compound & space group & case & theory & V/N [Å3/atom] & experiment \\
\hline
MgCdTe2 & R3m & - & LDA & 33 & - \\
tetragonal Zn2PCl & P-4m2, tetragonal & - & LDA & 23 & - \\
tetragonal Ba2TiSnO6 & P4/mmm, tetragonal & under biaxial strain of +1% in the (001) plane & r²SCAN & 14 & - \\
hexagonal PtNiGe & P63/mmc, hexagonal & - & SevenNet-l3i5 (machine-learned potential) & 14 & - \\
PrBC & I4mm & - & PET-OMat-S (machine-learned potential) & 18 & - \\
hexagonal WSiC2 & P63mc, hexagonal & - & MACE-MPA-0 (machine-learned potential) & 11 & - \\
Ge2Si & C2/m & - & r²SCAN & 22 & - \\
Hg6S5Se & P-4m2 & - & PBE+D3(BJ) & 27 & - \\
Al3InN4 & Pm-3m & - & GGA-PBEsol & 10 & - \\
orthorhombic TiWSi4 & Amm2, orthorhombic & - & GGA-PBE & 14 & - \\
anatase-type ZrO2 & I41/amd & +2% biaxial strain in the (001) plane & BLYP & 15 & unstrained ZrO2 (P21/c): volume 11.88 Å³/atom (diffraction) \\
cubic platinum monogermanide (PtGe) & P213, cubic & - & SevenNet-l3i5 (machine-learned potential) & 16 & PtGe (Pnma): volume 16.14 Å³/atom (diffraction) \\